Computed values

Within BLYP, hcp La (-2.4% [11-20] uniaxial strain) is found to have a cell volume per atom of 40.1 Å³ per atom. In the lab, unstrained La (Fm-3m) shows a volume of 37.30 Å³/atom (diffraction).